DFT results

compound  space group  system  functional  volume [Å³ per atom]  expt.
La2O2BrI  P4mm  -  r2SCAN+D3(BJ)-ATM  24.2  -
RbNaZnS2  C2/c  -  r2SCAN+D4+SOC  25.1  -
Cd3Hg2Te5  R3m  -  PBEsol+D3  33.6  -
V2MoRu  P4/mmm  -  r²SCAN  13.8  -
Sn2PtS4Se2  C2/m  (100) biaxial strain, ε = -1%  PET-OMat-S+D3(BJ) (machine-learned potential)  21.9  -
Zn2HfSnO6  R3  -  GGA-PBEsol  11.4  -
Ru3GeSi2  P4/mmm  -  r²SCAN  12.8  -
Mn3Co5RuBi3  Imm2  -  GGA-PBEsol  14.3  -
Rb2PdF6  P-3m1  5 GPa  r²SCAN  14.3  Rb2PdF6 (Fm-3m) at ambient pressure: volume 17.48 Å³/atom (diffraction)
CdSnSeO6  P312  -  PBEsol+D3  12.3  -
Zr2ZnAgIn2  P-6m2  -  SG4  19.5  -
Ni5SiAs  P4/mmm  -  BEEF-vdW  12.1  -
NbZr2C  Cmcm  -  r²SCAN  16.8  -
Pd4S (tetrapalladium sulfide)  P-421c  uniaxial [100] strain of +2.4%  r2SCAN+SOC  15.0  -
MgZr2Al  P4/mmm  -  SevenNet-l3i5 (machine-learned potential)  20.7  -
SrCaO2  I41/amd  -  PET-OMat-S (machine-learned potential)  15.9  -